According to GGA-PBE, rhombohedral Al7As4Sb3 (R3m) ((0001) biaxial strain, ε = -3%) has a V/N of 25.2 Å3/atom.

At the GGA-PBE level, a sheet of ZrNBr shows an E_vac − E_VBM of 6.47 eV.

At the r²SCAN level, HfWCSi (R3m) (-1.6% biaxial strain in the (0001) plane) shows a density of states within about 0.2 eV of the Fermi energy of 0.369 states/eV per atom, an average electron speed at the Fermi level of 3.904 10⁵ m/s, a strain energy per atom of 5.791 meV atom⁻¹ and a ⟨σ_∥⟩ (tension positive) of -3.851 GPa.

In the lab, unstrained Ca2Ta2O7 (Fd-3m) shows a volume of 12.67 Å³/atom (diffraction). According to CHGNet 0.3.0 (machine-learned potential), cubic Ca2Ta2O7 (calcium tantalum oxide) (Fd-3m) ((111) biaxial strain, ε = +0.75%) has a V/N of 13.5 Å3/atom.

At the PET-OMat-S (machine-learned potential) level, rhombohedral VNbSi2 (vanadium niobium silicide) (R-3m) shows a lowest optical phonon frequency at Γ (imaginary shown as negative) of 162.8 cm-1.

According to r²SCAN, rhombohedral Ti4Pt3NiGe4 (titanium platinum nickel germanide) (R3m) has a computed min. direct gap of 1.339 eV.

According to AM05, rhombohedral Pb2HfZrO6 (lead hafnium zirconium oxide) (R3m) has a computed min. direct gap of 3.078 eV.

At the LAK level, orthorhombic Pb2SnTiO6 (lead tin titanium oxide) (Pmm2) (remark: doubtful: it includes the strain energy of another functional's geometry) shows an enthalpy of formation of -2.20 eV/atom.

According to GGA-PBEsol, tetragonal ordered Sc0.5Al0.5N (P4/mmm) ((110) biaxial strain, ε = +0.8%) has a V/N of 10.1 Å3/atom.

According to GGA-PBE, tetragonal TaNiAl2 intermetallic (I-4m2) (uniaxial strain ∥ [110]: +3%, transverse dimensions constant) has a density of states within about 0.2 eV of the Fermi energy of 0.798 states/eV per atom, an average electron speed at the Fermi level of 3.131 10⁵ m/s, a strain energy per atom of 11.90 meV atom⁻¹ and a uniaxial stress (+ tensile, − compressive) of 8.050 GPa.

According to revTPSS, monoclinic ordered Na0.25Li1.75O (Cm) (biaxially strained by +1% in the (010) plane, cell otherwise fixed) (remark: doubtful) has a harmonic average of the effective mass of holes over crystal directions of 2.342 m_e.

According to GGA-PBE, Sc3InN4 (P2/m) has a V/N of 11.9 Å3/atom.